First-principles data

Within r2SCAN, Ca2ErH3 (space group P3m1) (remark: 4f moments left out) is found to have a net magnetic moment μ of 0.00 Bohr magnetons per atom.
BaSbO2Cl (space group Cmcm) was studied in r2SCAN, where its depth of the in-gap state of the self-trapped hole equals 1.36 eV and its STH binding energy equals 0.46 eV.
Within r2SCAN+rVV10, BaBeSi (space group P63/mmc) is found to have a mass per unit volume of 4.00 g/cc, an E_hull (compound itself excluded from the hull) of 127 meV per atom, a cohesive energy of the solid of 3.89 eV atom⁻¹ and a D(EF) of 0.34 per eV per atom.
Within r2SCAN+rVV10, CsBaInTe3 (space group Cmcm) is found to have a mass per unit volume of 4.85 g/cc, an E_hull (compound itself excluded from the hull) of 49 meV per atom and a cohesive energy of the solid of 3.46 eV atom⁻¹.
GaAs, doped with 10^18.45 cm⁻³ Be, grown at 600 °C with anion share 1 was studied in VASP (PBEsol with hybrid band edges), where its log10 of the hole concentration in cm⁻³ equals 18.43, its log₁₀ of the charge carried by compensating defects in e per cm³ equals 17.02 and its dopant supersaturation equals -0.302 eV.
a 40 µm thick 2H-GaN layer with a doping concentration of 2 × 10¹⁵ cm⁻³ was studied in Golden-rule ionisation rates on PBE orbitals with energies corrected to HSE06, where its hole impact ionization threshold energy equals 4.49 eV.
Zn-doped CuGaO2 (10^18.5 cm⁻³) grown at 700 °C with an anion share of 1 and a Cu share of 0.5 was studied in our DFT code (r2SCAN), where its log₁₀ of the charge carried by compensating defects in e per cm³ equals 13.47 and its dopant supersaturation equals -0.413 eV.
pentalithium aluminate (space group Pmmn) was studied in r2SCAN, where its mass per unit volume equals 2.27 g/cc, its E_hull (compound itself excluded from the hull) equals 5 meV per atom and its cohesive energy of the solid equals 4.67 eV atom⁻¹. Experiment gives Li5AlO4 (phase not stated) a density of 2.22 g/cm³.
NV⁻ in 3C-SiC (2 side C, 1 back Sn, ε = (+2, +2, 0)%) was studied in VASP (HSE06), where its fine-structure parameter D equals 330.7 MHz, its rhombic zero-field splitting equals 1280 MHz and its C-13 Fermi contact constant AFC at C1 equals 64.9 MHz.
CdZnSeS (space group R3m) was studied in r2SCAN+rVV10, where its calculated direct gap Eg^dir equals 1.63 eV. In the lab, Cd0.5Zn0.5S0.5Se0.5 (wurtzite, P63mc) shows a band gap of 2.43 eV (film, 300 K, optical transmission).
Within r2SCAN, ScInS2 (space group R-3m) is found to have a net magnetic moment μ of 0.00 Bohr magnetons per atom.
Within DD-r2SCANH with spin-orbit coupling, KYTiO4 (space group Pnma) is found to have a calculated Eg of 7.22 eV.